BaS2O7 [P2/c] by hybrid DFT (HSE06) -> calculated smallest valence-to-conduction band separation at the same k-point 7.21 eV, D_calc 3.04 g/cc, E_hull (compound itself excluded from the hull) 21 meV per atom
LiVMoO6 [Ama2] by DFT (PBE) -> atomic volume 37.0 Å3/atom
Na3Ag2Br5 [I4/mmm] by HSEsol -> atomic volume 24.5 Å3/atom
K2Mg2Si2O7 [P-31m] by DFT (r2SCAN) -> atomic volume 11.3 Å3/atom
Si [C2221], no spin by DFT (PBE) -> atomic volume 18.0 Å3/atom; vs experiment: Si (Fd-3m): volume = 20.02 Å³/atom (298 K, diffraction)
Li5CuS3 [I-4m2] by DFT (r2SCAN) -> D_calc 2.41 g/cc, E_hull (compound itself excluded from the hull) 13 meV per atom, cohesive energy 3.58 eV/atom
rock salt TbN by DFT (PBE) -> ΔHf -1.63 eV/atom; vs experiment: formation enthalpy = -350 kJ/mol (powder, 298 K, oxide melt solution calorimetry)
LuHf2TaO8 [P1] by DD-r²SCANH with spin-orbit coupling -> calculated E_gap 5.98 eV
Cs2K2BeP2 [R-3m] by r²SCAN+rVV10 -> net magnetization 0.00 μB per atom
NaCo2CrS4 [R-3m] by DFT (r2SCAN) -> net magnetization 0.00 μB per atom
LiRu3Si2 [I4/mmm] by DFT (r2SCAN) -> ΔHf -0.51 eV/atom
BaCdSb2 [I4/mmm] by DFT (r2SCAN) -> ΔHf -0.76 eV/atom
KCr5Se8 [C2/m] by DFT (r2SCAN) -> largest site-resolved magnetic moment 2.94 μ_B
LuAgSn [P63mc] by DFT (PBE) -> atomic volume 23.2 Å3/atom
Tl2Ag2ZrTe4 [C222] by hybrid DFT (HSE06) -> calculated smallest valence-to-conduction band separation at the same k-point 1.83 eV
LaZrSe2 [R-3m] by DFT (r2SCAN) -> D_calc 6.70 g/cc, E_hull (compound itself excluded from the hull) 190 meV per atom, cohesive energy 5.38 eV/atom, DOS at EF 0.52 per eV per atom
ordered Mg0.5Zn0.5S [P63mc] by DFT (r2SCAN) -> atomic volume 19.3 Å3/atom
NbNi6Al [Pmm2] by DFT (r2SCAN) -> D_calc 8.49 g/cc, E_hull (compound itself excluded from the hull) 65 meV per atom, cohesive energy 5.05 eV/atom, DOS at EF 0.53 per eV per atom
LiMoF4 [P21/c] by a study of an altermagnet's splitting in HSE06 (with r²SCAN+U's k-mesh correction) -> HSE06 mean altermagnetic band splitting 0.016 eV
LiCrS2 [R-3m] by DFT (PBE) -> ΔHf -1.00 eV/atom
alpha-TeO2 [P41212] by r²SCAN+rVV10 -> ΔHf -1.12 eV/atom; vs experiment: formation enthalpy = -77.1 kcal/mol (298 K)
LiYSiO4 [Pnma] by hybrid DFT (HSE06) -> ΔHf -3.13 eV/atom
ZnGa3AsTe4 [P1] by hybrid DFT (HSE06) -> calculated smallest valence-to-conduction band separation at the same k-point 1.77 eV
MnGeO4 [I41md] by a test of r²SCAN+U+rVV10's magnetic order (no splitting calculated) -> HSE06 mean altermagnetic band splitting 0.000 eV